According to PET-OMat-S (machine-learned potential), IrZr3 (Pm-3n) has an atomic volume of 20 Å3/atom. In experiments on IrZr3 (I-42m), the volume is 20.59 Å³/atom (diffraction).

According to DFT-r2SCAN, Ga2Sc2La (I4/mmm) has an atomic volume of 24 Å3/atom.

According to DFT-HSE06, PtLi2Na2O4 (Cm) has an atomic volume of 12 Å3/atom.

According to DFT (LDA), AlSe (Cm) has an atomic volume of 24 Å3/atom.